DFT results

crystal & space group & functional & V/N [Å^3/atom] & observed \\
\hline
Nb-Be compound Nb2Be17 & R-3m, #166 & r²SCAN & 9 & - \\
ScTaGe & P-62m & r²SCAN & 19 & - \\
La-Co-Zn compound LaCo4Zn & Cmmm, #65 & r²SCAN & 15 & - \\
copper platinum oxide (Cu6PtO8) & P2/m, #10 & r²SCAN & 12 & - \\
Zr12Sn2TcSiO32 & Fmm2, #42 & r²SCAN & 11 & - \\
K16B8O21 & P1 & HSE & 16 & - \\
lithium iridium oxide (Li2IrO3) & P-1, #2 & r²SCAN & 9 & - \\
rock-salt SnS & Fm-3m & r2SCAN+rVV10 & 24 & volume = 24.39 Å³/atom (diffraction) \\